tetragonal CuSrO2, molybdenum substituting for strontium (Mo(Sr)), on 1 of 8 sublattice sites by r2SCAN meta-GGA (remark: doubtful) → ΔE_sub 2.79 eV
BaSrAl2 (Cmcm), (110) surface, 4.4 Å film by r2SCAN meta-GGA → D(E) averaged from about 0.2 eV below to about 0.2 eV above EF 0.693 states/eV per atom
AlMnV4 (P4/mmm) by r²SCAN+rVV10 → D(E) averaged from about 0.2 eV below to about 0.2 eV above EF 1.042 states/eV per atom
(10-10)-oriented BiLa3Se2 surface (P-3m1), 15.2 Å thick layer by HSE06 hybrid DFT → calculated Eg 0.00 eV
GaInCuAgTe4 (I-4), mercury substituting for gallium (Hg(Ga)), 20% Hg-doped by r2SCAN meta-GGA → a-axis lattice constant 6.290 Å, c-axis length 12.42 Å, doped-site bond distance d_avg, averaged over the 4 nearest neighbours 2.812 Å, relative change in volume per atom 0.726 %
Al4Cu3PdLa2 (P-4m2), silicon substituting for aluminum (Si(Al)) (site 1 of 3), on 1 of 16 sublattice sites by SevenNet-0 (machine-learned potential) → ΔE_sub -0.10 eV
(100)-oriented CuPt2Hf surface (I4/mmm), 4.0 Å thick layer by r2SCAN meta-GGA (remark: doubtful) → D(E) averaged from about 0.2 eV below to about 0.2 eV above EF 0.628 states/eV per atom
potassium pentavanadate (P31m), tin substituting for vanadium (Sn(V)) (4-fold site), on 1 of 10 sublattice sites by r2SCAN meta-GGA → a-axis lattice constant 8.670 Å, c-axis length 5.224 Å, doped-site bond distance d_avg, averaged over the 4 nearest neighbours 1.950 Å, relative change in volume per atom 3.777 %
AgRu3Ti4 (Fmmm) by PET-OMat-S (machine-learned potential) → formation energy per atom -0.46 eV/atom
PbMn2I6 (C2/m) by r²SCAN+rVV10 → net magnetic moment μ 1.11 μ_B/atom
Ga2Al3N5 (Imm2) by PBEsol+D3 (remark: doubtful: it includes the strain energy of another functional's geometry) → formation energy per atom -1.33 eV/atom
(100)-oriented ordered In0.6Al0.4As0.2Sb0.8 surface (I-4m2), 8.9 Å thick layer by r²SCAN+D3(BJ)-ATM → calculated Eg 0.81 eV
(10-10)-oriented AlGa2Y6 surface (P-62m), 20.2 Å thick layer by r²SCAN+SOC → calculated Eg 0.00 eV
In3AsSSe2 (Pmn21), (100) surface, 6.2 Å film by DFT (PBEsol) → calculated min. direct gap 1.137 eV
(110)-oriented ordered NaCl0.8Br0.2 surface (C2/m), 11.4 Å thick layer by HSE06 hybrid DFT → average distance from each atom to its closest neighbor 2.691 Å, geometric slab thickness excluding atomic radii 10.58 Å, minimum interatomic distance 2.547 Å
ScAlNa2Se4 (P2/m) by r2SCAN meta-GGA → average volume per atom 22.0 Å³ per atom
ScSbSeTe2 (C2/m) by rVV10 → directional harmonic mean hole mass ⟨1/mh*⟩⁻¹ 0.325 m0, VRH shear modulus G 18.75 GPa, Young's modulus (Voigt–Reuss–Hill average) 46.90 GPa, Poisson's ratio νH in the Hill approximation 0.251
(10-11)-oriented D019 SnTi3 surface (P63/mmc), 3.4 Å thick layer by r2SCAN meta-GGA → average distance from each atom to its closest neighbor 2.645 Å, geometric slab thickness excluding atomic radii 2.376 Å, minimum interatomic distance 2.442 Å
(11-20)-oriented TiCrSiN surface (R3m), 7.2 Å thick layer by DFT (PBEsol) (remark: doubtful) → γ_surf 1.98 J/m²
nickel chloride (P63mc), sulfur substituting for chlorine (S(Cl)) (site 2 of 2), on 1 of 16 sublattice sites by DFT-LDA → total spin moment ms of the cell 15 μB, largest local magnetic moment (spin contribution) 1.380 μB
AgYTe2O8 (I-4), vanadium substituting for tellurium (site 1 of 2), on 1 of 8 sublattice sites by DFT (PBEsol) → total spin moment ms of the cell 1 μB, largest local magnetic moment (spin contribution) 0.147 μB
Y3Cu2 (Cmmm) by MACE-MPA-0 (machine-learned potential) (remark: without LO-TO splitting) → top zone-centre optical mode 143 cm^-1
CuInSn (P4/nmm), (100) surface, 9.0 Å film by N12 → γ_surf 0.57 J/m²
CoPt (P-1) by EAM (force field) → average volume per atom 12.9 Å³ per atom [experiment: CoPt (P4/mmm): volume 13.34 Å³/atom (diffraction)]
Sn2Pd6P (P31m), neutral carbon at an interstitial site (C(i)), 27-atom cell, chemical potentials of the pure elements by SevenNet-l3i5 (machine-learned potential) → E_form 2.67 eV
(110)-oriented Ir2TaTi surface (P4/mmm), 10.2 Å thick layer by HSE06 hybrid DFT → calculated Eg 0.00 eV
AuKC2 (P4/mmm), neutral missing gold atom (v(Au)), simulation box of 32 atoms by rMS-RPBEl (remark: doubtful: the moment doesn't fit the electron count, so bands are partly filled on this k-mesh) → calculated width of the largest electronic gap close to EF 2.003 eV, calculated HOMO-LUMO energy gap ΔEHL 0.000 eV
G-phase Al16Ni7Ti6, iron substituting for nickel (Fe(Ni)) (site 1 of 2), on 1 of 7 sublattice sites by DFT (PBEsol) → ΔE_sub 0.45 eV
γ-CuTi-type AgTi, tantalum substituting for titanium (Ta(Ti)), on 1 of 16 sublattice sites by PBEsol+DMFT → maximum long-time d-shell magnetic moment in the paramagnetic phase 0.119 μB, maximum equal-time d-shell moment 1.672 μB
(110)-oriented CsCl-type PdCa surface, 12.3 Å thick layer by HISS → calculated Eg 0.00 eV
(010)-oriented strontium metavanadate surface (C2/m), 3.6 Å thick layer by MS0 (remark: doubtful: it includes the strain energy of another functional's geometry) → γ_surf 0.50 J/m²
InSc2Se (P63/mmc) by DFT (PBEsol) → average volume per atom 21.8 Å³ per atom